DFT results

formula, symmetry, case, functional, remark, result, experiment
In₃GaTeS₃, "Pm, No. 6", under biaxial strain of +0.5% in the (001) plane, r²SCAN, without LO-TO splitting, top zone-centre optical mode 336 1/cm, -
hexagonal yttrium disilicide, -, uniaxially strained by +2.4% along [11̄00], SevenNet-0 (machine-learned potential), -, lowest optical-branch frequency at the BZ center (negative for an imaginary mode) -51.19 1/cm, -
Mn₃AgN (manganese silver nitride), "P4̄m2, No. 115", -, AM05, -, electronic density of states near the Fermi level (within about 0.4 eV) 0.837 states/eV per atom; largest local magnetic moment (spin contribution) 2.842 Bohr magnetons, "Mn3AgN (Pm-3m): ordered moment 3.1 μB (powder, for Mn, 4.2 K, neutron diffraction)"
strontium metaphosphate, "P3̄1m, No. 162", -, PBEsol, -, heat of formation -2.46 eV/atom, "SrP2O6 (phase not stated): formation enthalpy -587.5 kcal/mol (derived from vapour pressure data, Knudsen effusion)"
AlGaSe₅ (aluminum gallium selenide), "I4̄, No. 82", under an applied pressure of 0.5 GPa, PET-OMAD-S (machine-learned potential), -, cell volume per atom 23.2 Å³ per atom, -
CaWO4, I41/a, "+2% uniaxial strain along [001], other dimensions held", PBEsol, -, ΔE vs. the undeformed cell 1.962 meV per atom; axial stress under uniaxial loading (tensile positive) 2.393 GPa, -
Cu4Zn2Si2Se5S3, P1, +2.25% shear strain between [001] and [100], SG4, -, calculated band-gap energy 0.88 eV, -
Li₅H₄F, "C2/m, No. 12", -, HSE06, -, heat of formation -0.96 eV/atom, -
Mg-Au-Zn compound MgAuZn₂, "I4/mmm, No. 139", -, r²SCAN, -, cell volume per atom 15.7 Å³ per atom, -
VRhZn, P4/nmm, -3% biaxial strain in the (001) plane, r²SCAN, -, cell volume per atom 13.1 Å³ per atom, -
Y₄Te₃S₄, "C2/m, No. 12", -, LDA, -, calculated band-gap energy 1.39 eV, -
K₂B₂ZrO₆, "R3̄m, No. 166", -, LDA, doubtful: it includes the strain energy of another functional's geometry, heat of formation -2.94 eV/atom, -
Ta₅NbN₆ (tantalum niobium nitride), "P6̄, No. 174", -, r²SCAN, doubtful, electronic density of states near the Fermi level (within about 0.4 eV) 0.093 states/eV per atom, -
Ba-In-Ga compound BaInGa₃, "I4̄m2, No. 119", -, TM, -, calculated band-gap energy 0.00 eV, -
ZrO2, C2/m, -, HSE06, -, highest phonon frequency at q = 0 for the cell used in the calculation 822.2 1/cm, -
MnIr2, Cmmm, "+3.6% uniaxial strain along [010], other dimensions held", PBEsol, -, magnetization M 0.78 μB/atom, -
Ba2Pt2Zn, R-3m, on the lattice of Ba2Rh2Zn, LDA, -, electronic density of states near the Fermi level (within about 0.2 eV) 0.407 states/eV per atom, -
Mg-Au-Zn-Sn compound MgAu₂ZnSn, "P3m1, No. 156", -, HSE06, without LO-TO splitting, top zone-centre optical mode 251 1/cm, -
Cu-Ag-Sn compound Cu₂AgSn₂, "P3̄m1, No. 164", -, PBEsol, -, lowest optical-branch frequency at the BZ center (negative for an imaginary mode) 64.22 1/cm; ρ_ph(300 K) in the ab plane 14.59 uOhm cm; phonon resistivity ρ_ph parallel to c at T = 300 K 9.589 uOhm cm; EPC constant λ 0.560; electron MFP at 300 K 8.383 nm, -
Mg-Ga-Al compound Mg₆GaAl, "Amm2, No. 38", -, LDA, -, calculated band-gap energy 0.00 eV, -
Ca2STe, R-3m, -, r²SCAN, -, cell volume per atom 27.6 Å³ per atom, -
Ta-Au compound TaAu, "P4/nmm, No. 129", uniaxially strained by +2.4% along [100], r²SCAN, -, lowest optical-branch frequency at the BZ center (negative for an imaginary mode) 39.09 1/cm, -
CaTl2SnSe4, I-42m, -, PBEsol, -, cell volume per atom 27.6 Å³ per atom, -
AgCuMgSnTe4, I-4, -, AK13, -, calculated band-gap energy 0.63 eV, -
InAl₃P₃As, "Pmm2, No. 25", -, r²SCAN, without LO-TO splitting, top zone-centre optical mode 449 1/cm, -
Rb₂Li₂GeO₄, "C2/m, No. 12", constrained to the Rb₂Li₂PbO₄ lattice, PBEsol, -, "lowest optical-branch frequency at the BZ center (negative for an imaginary mode) -222.4 1/cm; relative permittivity ε_r (electronic contribution, averaged over directions) 3.718; n_avg (long-wavelength limit, mean over directions) 1.928", -
SnFe₂I₆ (tin iron iodide), "C2/m, No. 12", -, rVV10, -, heat of formation -0.54 eV/atom, -
Ti2HfRh3, P4/mmm, on the lattice of Ti2NbRh3, vdW-DF3-opt1, -, electronic density of states near the Fermi level (within about 0.2 eV) 0.919 states/eV per atom, -
YRh2NiB, P4/mmm, "+2% uniaxial strain along [100], other dimensions held", PBEsol, without LO-TO splitting, top zone-centre optical mode 548 1/cm, -
InGa3As3Sb, P3m1, -, LDA, -, incompressibility 63 GPa, -
HfNbW₂C₄ (hafnium niobium tungsten carbide), "Pmm2, No. 25", -, HSE06, -, heat of formation -0.32 eV/atom, -
Ca6MgCd3In2, I4mm, -, r²SCAN, -, density 4.047 g/cm³; avg. NN distance r_NN 3.308 Å; unit-cell edge length a 5.448 Å; lattice constant c 23.00 Å; average distance from the In site to its 8 nearest neighbors 3.324 Å, -